First-principles data

- orthorhombic PtSnSe4 (#74): r²SCAN theoretical band-gap energy 0.50 eV
- hexagonal NiRbCsC2 (#187), using the CsRbPtC2 cell parameters: HISS+SOC theoretical smallest valence-to-conduction band gap at the same k-point 2.229 eV
- CdTiO3 (Pnma), +1.6% uniaxial strain along [001]: G0W0+BSE spectral reflectance at 589 nm 20.83 %, index of refraction at 589 nm 2.679
- orthorhombic GeH3BrClF (#62): HSE06+D3(BJ) theoretical band-gap energy 4.03 eV
- tetragonal FeCe2O4 (#139): PBEsol+SOC magnetic moment 0.51 μB/atom
- orthorhombic TaY3O7 (#63): GGA-PBEsol average volume per atom 13.0 A^3/atom; vs lab value: TaY3O7 (C2221): volume = 13.17 Å³/atom (diffraction)
- tetragonal In4GeS3 (#139), pressurized to 1 GPa: HSE electronic DOS in a window of about ±0.2 eV centered on the Fermi energy 0.222 states/eV per atom
- trigonal ordered MgS0.125Se0.875 (#156), (0001) in-plane biaxial strain of -4.5%: GGA-PBEsol electron band mass 0.20 mₑ
- monoclinic Ga3Fe7 (#12): r²SCAN electronic DOS in a window of about ±0.2 eV centered on the Fermi energy 0.438 states/eV per atom, spin polarization near the Fermi level -19.90 %, maximum atom-resolved spin moment 2.667 μ_B
- monoclinic Si2Ge3C (#8): SevenNet-0 (machine-learned potential) (remark: doubtful: it relaxed to a cell whose proportions differ from the given one's by over 8%; without LO-TO splitting) highest Γ-point phonon frequency 669 cm⁻¹
- cubic MoWNbTa (#216), +0.75% strain applied along the [001] axis: HISS theoretical band-gap energy 0.00 eV
- B2 GaCo, +3.6% strain applied along the [001] axis: r²SCAN density 9.235 g/cm3, average nearest-neighbor distance 2.469 Å, shortest Co–neighbor distance in the first coordination shell 2.469 Å, longest Co bond length in the first coordination shell 2.469 Å, average lateral strain -1.480 %
- monoclinic WNiO4, magnetic configuration: parallel: HSE theoretical band-gap energy 3.18 eV; vs lab value: WNiO4 (wolframite, P2/c): band gap = 2.97 eV
- trigonal PtNbSSe3 (#156): rVV10 B0 43 GPa
- rhombohedral GeSb2Se2Te2 (#166), pressurized to 2 GPa: MACE-MPA-0 (machine-learned potential) average volume per atom 26.2 A^3/atom
- tetragonal RhTa (#129): HSE (remark: doubtful: it includes the strain energy of another functional's geometry) formation energy from the elements -0.57 eV/atom